- CsKRbIrH6 in F-43m: DFT-PBEsol relative permittivity ε_r (electronic contribution, averaged over directions) 3.639, long-wavelength index of refraction (isotropic average) 1.908, birefringence (n_e − n_o) 0.000
- InAl2GaAsP3 in Pm: revPBE0 calculated E_gap 2.7 eV
- orthorhombic Ni2MgAsP in Fmm2: PET-OMat-S (machine-learned potential) (remark: doubtful: the cell and its end members may not have kept one structure) excess enthalpy over a mechanical mixture of I4/mmm MgNi2P2 and I4/mmm MgNi2As2 10.16 meV per atom
- tetragonal Mo3WTa in I4mm: SevenNet-0 (machine-learned potential) formation energy per atom -0.1 eV atom⁻¹
- monoclinic W4S6TeSe in Cm: rVV10 (remark: doubtful) electron effective mass m* 0.57 m_e
- palmierite-type strontium orthovanadate, -3% biaxial strain in the (10-10) plane: DFT-PBEsol V/N 13 Å3/atom; vs expt.: unstrained Sr3V2O8 (R-3m): volume 14.10 Å³/atom (diffraction)
- tetragonal Y2SiSe in P4/mmm: DFT-HSE06 density of states within about 0.2 eV of the Fermi energy 0.153 states/eV per atom, average Fermi velocity 6.482 10⁵ m/s, arithmetic mean of the Voigt and Reuss shear moduli 47.87 GPa, aggregate Young's modulus Y (VRH) 118.7 GPa, c11 124.5 GPa, c12 73.66 GPa
- monoclinic AlGaSe3 in Cc: DFT-r2SCAN formation energy per atom -0.9 eV atom⁻¹
- rhombohedral K3Rb3TeS2Se3 in R3: DFT-PBEsol (remark: doubtful) total (electronic + ionic) dielectric constant 7
- rhombohedral Na2GeTeO6 in R-3: DFT-HSE06 minimum optical phonon frequency ω_min at the Γ point (imaginary modes negative) 90.56 1/cm
- tetragonal Ga2La3 in I4/mmm, on the lattice of La3Cd2: DFT-r2SCAN mean nearest-neighbour (NN) spacing 3.267 Å, ⟨d_NN⟩ (Ga site, 8-fold coordination) 3.290 Å
- trigonal Ta2K3PO9 in P-3m1: r²SCAN+D3(BJ)-ATM hole conductivity effective mass (directional harmonic mean) 1.369 m_e
- trigonal MgCa5Te6 in P31m: PET-OMAD-S (machine-learned potential) (remark: doubtful) arithmetic mean of the Voigt and Reuss shear moduli 10.27 GPa, aggregate Young's modulus Y (VRH) 27.75 GPa, max. Γ phonon freq. (computed cell) 218.4 1/cm, Hill-averaged Poisson ratio 0.351
- tetragonal Sc2AgAsSe2 in I-4m2, +3% uniaxial strain along [100], other dimensions held: DD-r²SCANH calculated direct gap E_g,dir 2.687 eV
- cooperite (platinous sulfide), +1.5% shear strain between [110] and [001]: DFT-PBEsol calculated E_gap 0.5 eV; vs expt.: unstrained PtS (P42/mmc): optical gap 0.8 eV (300 K, direct)
- rock-salt GaTe in Fm-3m, -2% uniaxial strain along [111]: DFT-r2SCAN density of states within about 0.2 eV of the Fermi energy 0.392 states/eV per atom, average Fermi velocity 11.44 10⁵ m/s, energy difference ΔE with respect to the unstrained lattice 1.596 meV per atom, axial stress under uniaxial loading (tensile positive) -1.169 GPa
- PtAuZn in I4mm: DFT-PBEsol V/N 15 Å3/atom
- trigonal Al3Pt2 in P-3m1: r²SCAN-L V/N 16 Å3/atom
- trigonal Ti2SSe2Te in P3m1: rVV10 density of states within about 0.2 eV of the Fermi energy 0.413 states/eV per atom, arithmetic mean of the Voigt and Reuss shear moduli 17.99 GPa, aggregate Young's modulus Y (VRH) 46.23 GPa, c11 97.59 GPa, c12 27.29 GPa, c13 14.17 GPa
- tetragonal Al5P2As3 in I-4m2, +2% biaxial strain in the (110) plane, other dimensions held: DFT-r2SCAN mean nearest-neighbour (NN) spacing 2.451 Å, smallest first-neighbour distance of aluminum 2.423 Å, distance from Al to its farthest first-shell neighbor 2.479 Å
- tetragonal Mo3W2 in I4/mmm: DFT-r2SCAN intrinsic resistivity at 300 K 6 μΩ·cm
- monoclinic La3Sr2BaN3O3 in Cm: DFT-HSE06 (remark: doubtful: it includes the strain energy of another functional's geometry) excess enthalpy over a mechanical mixture of R3m BaLaNO and R3m SrLaNO 3.864 meV per atom
- cubic Zn2AgHf in F-43m: DFT-PBEsol (remark: without LO-TO splitting) highest Γ-point phonon frequency 172 1/cm
- rhombohedral PtSSe in R-3m: rVV10 (remark: doubtful: the gap is so narrow that the bands may be crossed or inverted) calculated direct gap E_g,dir 0.616 eV